Computed values

Calculations on Pb3Nb2SnO9 (space group P-3m1) with r2SCAN yield a calculated density of 8.756 g/cm^3, a mean NN distance of 2.167 Å, an a-axis lattice constant of 5.779 Å, a lattice parameter c of 7.016 Å and a Sn-site bond length averaged over the 6 nearest neighbours of 2.055 Å. Calculations on monoclinic Ni8Co2Rh (space group C2/m) (-0.8% isotropic strain within the (010) plane) with PBEsol yield a longest Ni bond length in the first coordination shell of 2.525 Å and an out-of-plane strain normal to (010) of 0.935 %. With PBEsol, we obtain for tetragonal Ni2Pt3Co2 (space group I4mm) (+2.4% strain along the [110] axis, no transverse cell relaxation) a magnetic moment of 0.85 Bohr magnetons per atom. With PBEsol, we obtain for L10 NiPt (space group P4/mmm) a calculated density of 16.43 g/cm^3, a mean NN distance of 2.603 Å, an a-axis lattice constant of 2.682 Å, a lattice parameter c of 3.565 Å and a Ni-site bond length averaged over the 12 nearest neighbours of 2.629 Å. With LDA, we obtain for cubic SnBeLi2 (space group F-43m) (remark: without LO-TO splitting) a highest phonon wavenumber at q = 0 (without LO–TO splitting) of 404 cm⁻¹. With MACE-MPA-0 (machine-learned potential), we obtain for monoclinic Ni2FeCa4C5 (space group C2/m) (+3% isotropic strain within the (001) plane) (remark: not the ground state) a strain-induced change in total energy of 6.890 meV per atom and a direction-averaged in-plane stress σip (positive for tension) of 2.290 GPa. With vdW-DF2, we obtain for trigonal Mn3Fe7 (space group P3m1) (remark: doubtful: the cells may be in different spin or electronic states, so their differences needn't come from the stated change) a DOS within ~0.2 eV of EF of 1.436 states/eV per atom. With HSE06, we obtain for trigonal Cu7CdS5Se3 (space group P3m1) (remark: doubtful: it includes the strain energy of another functional's geometry) an enthalpy of formation of -0.12 eV/atom. With PBEsol, we obtain for triclinic Ge6TeSe3S2 (space group P1) (-3% isotropic strain within the (001) plane) an a-axis lattice constant of 6.575 Å, a cell parameter along the b axis of 6.602 Å, a lattice parameter c of 6.882 Å, a calculated density of 5.682 g/cm^3, a mean NN distance of 2.548 Å and a min. Ge–1NN distance of 2.457 Å. With PET-OMat-S (machine-learned potential), we obtain for rhombohedral AgPd2PtMg4 (space group R-3m) an elastic constant C44 of 18.38 GPa, a ν (Hill average) of 0.404, a longitudinal sound velocity vl (polycrystalline) of 3.833 km s⁻¹, a polycrystalline transverse sound velocity of 1.539 km s⁻¹ and a θD from elastic constants of 203.1 K. With PBEsol, we obtain for D022 Pd3In a calculated density of 11.51 g/cm^3, a mean NN distance of 2.773 Å, an a-axis lattice constant of 4.084 Å, a lattice parameter c of 7.505 Å and an In-site bond length averaged over the 12 nearest neighbours of 2.812 Å. Experiment gives it a = 4.1, c = 7.476 Å. Calculations on rhombohedral CrVW3N5 (space group R3m) (with the lattice vectors of Nb3VCrN5) with HSE06 yield a DOS within ~0.2 eV of EF of 0.403 states/eV per atom. Calculations on Co8Sn (space group I4/mmm) (spins alternating (001) planes) with MGGAC yield a magnetic moment of 0.00 Bohr magnetons per atom. With PBEsol, we obtain for Hg2BiSbO6 (space group R-3) an enthalpy of formation of -1.00 eV/atom. With HSE06, we obtain for tetragonal PdMo8 (space group I4/mmm) a cell volume per atom of 15.4 Å³/atom. Calculations on LaPd2Zn2 (space group I4/mmm) with LDA (remark: doubtful: it includes the strain energy of another functional's geometry) yield an enthalpy of formation of -0.59 eV/atom.